| Compound | Space group | Case | Functional | Result | expt. |
|---|---|---|---|---|---|
| HgCN2 | P21/c, monoclinic | - | DFT (LDA) | hole conductivity effective mass (directional harmonic mean) 1.152 m_0 | - |
| Zr2PtCo3Si4 | P-4m2 | - | DFT-r2SCAN | incompressibility 200 GPa | - |
| Heusler Co2MnGa | Fm-3m | +3.6% biaxial strain in the (001) plane | DFT-PBEsol | density 8.727 g/cm³; mean nearest-neighbour distance 2.469 Å; shortest Mn nearest-neighbour distance 2.469 Å; longest Mn bond length in the first coordination shell 2.469 Å; strain component in the direction normal to (001) -3.945 % | - |
| Cu6AlGaPtO8 | F-43m, cubic | - | EV93 | N(E) within ~0.4 eV of E_F 0.666 states/eV per atom; spin polarization around the Fermi energy -58.14 %; maximum local spin moment 0.573 Bohr magnetons | - |
| CoFe | C2/m, monoclinic | - | DFT (LDA) | net magnetization 0.0 Bohr magnetons per atom | Fe0.5Co0.5 (Pm-3m): saturation moment per atom 2.42 μB (magnetization) |
| FeS6F2 | P-1 | spins alternating (001) planes | r2SCAN+rVV10 | density 2.881 g/cm³; mean nearest-neighbour distance 1.999 Å | - |
| CdGeO3 | R-3c, rhombohedral | at 5 GPa | DFT-PBEsol | minimum optical phonon frequency ω_min at the Γ point (imaginary modes negative) 78.86 1/cm; ε_∞ (isotropic average) 5.034; zero-frequency electronic refractive index (directional average) 2.244 | - |
| COTe | R3m, rhombohedral | at 0.5 GPa | HISS | theoretical VBM–CBM gap 4.0 eV | - |